Computed values

crystal, space group, system, lab value, functional, remark, volume [Å³/atom]
TiAgAl3, P3m1, at 20 GPa, -, EAM (force field), -, 15.7
Hf2Te, C2/m, +2% biaxial strain in the (001) plane, -, HSE06, -, 24.7
BaNiO3, P63mc, +1.5% biaxial strain in the (0001) plane, unstrained BaNiO3 (P63mc): volume = 13.20 Å³/atom (diffraction), PBEsol, -, 13.4
AgCuIn, P-6m2, at 9 GPa, -, PET-MAD-S 1.6 (machine-learned potential), -, 15.7
LiVO3, R-3, -, -, r2SCAN, -, 9.6
η2-AlCu, -, +0.75% biaxial strain in the (001) plane, unstrained AlCu (C2/m): volume = 14.03 Å³/atom (diffraction), EAM (force field), -, 13.5
Na2MnSiSe4, P-4, +0.5% biaxial strain in the (100) plane, -, MACE-MPA-0+D3(BJ) (machine-learned potential), "doubtful: the cells may differ in a second way, such as a distortion that only some of them made, so their differences needn't come from the stated change", 23.6
chalcopyrite CdGeAs2, I-42d, -1.2% biaxial strain in the (100) plane, -, PBEsol, -, 24.8